{"formula": "TiSrB4C4", "sg": "P4/m", "xc": "PBEsol", "volumetric mass density [g/cm^3]": 3.880, "avg. NN distance rNN [Å]": 1.738, "a-axis length [Å]": 5.329, "lattice parameter c [Å]": 3.418, "mean distance d_avg of the 16 nearest atoms from the Ti site [Å]": 2.625}
{"formula": "rock-salt zirconium(III) nitride", "xc": "PBEsol", "volumetric mass density [g/cm^3]": 7.397, "avg. NN distance rNN [Å]": 2.277, "a-axis length [Å]": 4.555, "mean distance d_avg of the 6 nearest atoms from the Zr site [Å]": 2.277, "experimental value": "density 7.09 g/cm³ (cubic, 298 K), a = 4.6 Å (fcc)"}
{"formula": "ScBi3O6", "sg": "P3m1", "xc": "PBEsol", "volumetric mass density [g/cm^3]": 9.018, "avg. NN distance rNN [Å]": 2.283, "a-axis length [Å]": 3.718, "lattice parameter c [Å]": 11.81, "mean first-shell distance at the Bi site [Å]": 2.409}
{"formula": "CsCl-type PdBe", "xc": "PBEsol", "volumetric mass density [g/cm^3]": 8.694, "avg. NN distance rNN [Å]": 2.428, "a-axis length [Å]": 2.804, "mean distance d_avg of the 8 nearest atoms from the Pd site [Å]": 2.428, "experimental value": "density 8.54 g/cm³ (X-ray density), a = 2.82 Å (cP2)"}
{"formula": "CsCl-type CsAu", "sg": "Pm-3m", "case": "+2% uniaxial strain along [110]", "xc": "PBE", "volumetric mass density [g/cm^3]": 6.488, "avg. NN distance rNN [Å]": 3.767, "min. Cs–1NN distance [Å]": 3.767, "longest Cs–X distance (X = first-shell neighbor) [Å]": 3.832, "average Poisson strain [%]": -0.462, "experimental value": "unstrained CsAu (CsCl type, Pm-3m): density 7.065 g/cm³"}
{"formula": "Cu3Cl2Br", "sg": "Immm", "xc": "PBE", "volumetric mass density [g/cm^3]": 5.279, "avg. NN distance rNN [Å]": 2.551, "a-axis length [Å]": 3.697, "b-axis lattice constant [Å]": 5.269, "lattice parameter c [Å]": 11.03, "mean distance d_avg of the 6 nearest atoms from the Cu site [Å]": 2.617}
{"formula": "HfTiZr2O8", "sg": "Immm", "xc": "PBE", "volumetric mass density [g/cm^3]": 5.986, "avg. NN distance rNN [Å]": 2.033, "a-axis length [Å]": 6.372, "b-axis lattice constant [Å]": 6.827, "lattice parameter c [Å]": 6.846, "mean distance d_avg of the 6 nearest atoms from the Zr site [Å]": 2.107}
{"formula": "body-centered cubic gold", "xc": "PBE", "volumetric mass density [g/cm^3]": 18.15, "avg. NN distance rNN [Å]": 2.861, "a-axis length [Å]": 3.303, "mean distance d_avg of the 8 nearest atoms from the Au site [Å]": 2.861, "experimental value": "Au (Fm-3m): density 19.32 g/cm³ (cast)"}
{"formula": "PdPtFeMn", "sg": "Pmmm", "xc": "PBEsol", "remark": "not the ground state", "volumetric mass density [g/cm^3]": 12.49, "avg. NN distance rNN [Å]": 2.657, "a-axis length [Å]": 3.627, "b-axis lattice constant [Å]": 3.885, "lattice parameter c [Å]": 3.890, "mean distance d_avg of the 12 nearest atoms from the Pd site [Å]": 2.688}
{"formula": "AsMnSe3", "sg": "C2/m", "xc": "rev-vdW-DF2", "volumetric mass density [g/cm^3]": 5.424, "avg. NN distance rNN [Å]": 2.461, "a-axis length [Å]": 6.833, "b-axis lattice constant [Å]": 10.79, "lattice parameter c [Å]": 6.447, "angle β between the conventional lattice vectors a and c [degrees]": 109.1}
{"formula": "Al7Ag", "sg": "Pmmm", "xc": "PBEsol", "volumetric mass density [g/cm^3]": 3.781, "avg. NN distance rNN [Å]": 2.832, "a-axis length [Å]": 2.838, "b-axis lattice constant [Å]": 3.980, "lattice parameter c [Å]": 11.54, "mean distance d_avg of the 12 nearest atoms from the Ag site [Å]": 2.849}
{"formula": "TiSnPb2S6", "sg": "Fm-3m", "xc": "rVV10", "volumetric mass density [g/cm^3]": 5.405, "avg. NN distance rNN [Å]": 2.626, "a-axis length [Å]": 9.831, "smallest separation between any lead atom and another atom [Å]": 3.476}
{"formula": "Mn4CuZnO8", "sg": "F-43m", "xc": "PBEsol", "volumetric mass density [g/cm^3]": 5.868, "avg. NN distance rNN [Å]": 1.931, "a-axis length [Å]": 8.141, "mean distance d_avg of the 4 nearest atoms from the Zn site [Å]": 1.940}
{"formula": "Ga2TeSe", "sg": "R3m", "xc": "PBE+D3(BJ)", "remark": "doubtful", "volumetric mass density [g/cm^3]": 5.296}
{"formula": "CuAu-I ordered GaInAs2", "xc": "PBE", "volumetric mass density [g/cm^3]": 5.215, "avg. NN distance rNN [Å]": 2.554, "a-axis length [Å]": 4.214, "lattice parameter c [Å]": 5.996, "mean distance d_avg of the 4 nearest atoms from the As site [Å]": 2.588}
{"formula": "cubic barium metatitanate", "xc": "PBE", "volumetric mass density [g/cm^3]": 5.929, "avg. NN distance rNN [Å]": 2.180, "a-axis length [Å]": 4.027, "mean distance d_avg of the 12 nearest atoms from the Ba site [Å]": 2.848, "experimental value": "density 6.017 g/cm³ (cubic, above 393 K), a = 3.98 Å (perovskite (E2_1), indexed as cubic perovskite type)"}
{"formula": "MoN", "sg": "F-43m", "xc": "r²SCAN", "volumetric mass density [g/cm^3]": 7.364, "avg. NN distance rNN [Å]": 2.004, "a-axis length [Å]": 4.629, "smallest separation between any molybdenum atom and another atom [Å]": 2.004, "experimental value": "MoN (hexagonal): density 9.18 g/cm³ (theoretical density)"}
{"formula": "Cd4ZnO5", "sg": "I4/m", "xc": "PBE", "volumetric mass density [g/cm^3]": 7.594, "avg. NN distance rNN [Å]": 2.256, "a-axis length [Å]": 7.420, "lattice parameter c [Å]": 4.727, "mean distance d_avg of the 6 nearest atoms from the Cd site [Å]": 2.382}
{"formula": "tungsten monocarbide", "sg": "Fm-3m", "xc": "PBEsol", "volumetric mass density [g/cm^3]": 15.81, "avg. NN distance rNN [Å]": 2.175, "a-axis length [Å]": 4.350, "smallest separation between any tungsten atom and another atom [Å]": 2.175, "experimental value": "a = 4.22 Å (cubic, powder, X-ray diffraction); WC (simple hexagonal, P-6m2): density 15.7 g/cm³"}
{"formula": "CdLi2SiSe4", "sg": "I-4", "xc": "PBE", "volumetric mass density [g/cm^3]": 3.913, "avg. NN distance rNN [Å]": 2.422, "a-axis length [Å]": 5.965, "lattice parameter c [Å]": 11.22, "mean distance d_avg of the 4 nearest atoms from the Se site [Å]": 2.540}
{"formula": "RbAu", "sg": "Pm-3m", "xc": "PBEsol", "volumetric mass density [g/cm^3]": 7.127, "avg. NN distance rNN [Å]": 3.496, "a-axis length [Å]": 4.037, "mean distance d_avg of the 8 nearest atoms from the Rb site [Å]": 3.496, "experimental value": "density 6.78 g/cm³ (CsCl type), a = 4.105 Å (CsCl type)"}
{"formula": "WTiCN", "sg": "R3m", "xc": "r²SCAN", "volumetric mass density [g/cm^3]": 10.60, "avg. NN distance rNN [Å]": 2.129, "a-axis length [Å]": 3.046, "lattice parameter c [Å]": 15.07, "mean distance d_avg of the 6 nearest atoms from the W site [Å]": 2.175}
{"formula": "HfSi4C5", "sg": "I-4", "xc": "PBEsol", "volumetric mass density [g/cm^3]": 5.164, "avg. NN distance rNN [Å]": 1.915, "a-axis length [Å]": 7.066, "lattice parameter c [Å]": 4.520, "mean distance d_avg of the 4 nearest atoms from the Hf site [Å]": 2.138}
{"formula": "brucite-type H2MnO2", "xc": "rev-vdW-DF2", "remark": "not the ground state", "volumetric mass density [g/cm^3]": 3.343, "avg. NN distance rNN [Å]": 1.223, "a-axis length [Å]": 3.324, "lattice parameter c [Å]": 4.617, "mean distance d_avg of the 6 nearest atoms from the Mn site [Å]": 2.198, "experimental value": "density 3.26 g/cm³, a = 3.25, c = 4.48 Å (300 K, diffraction)"}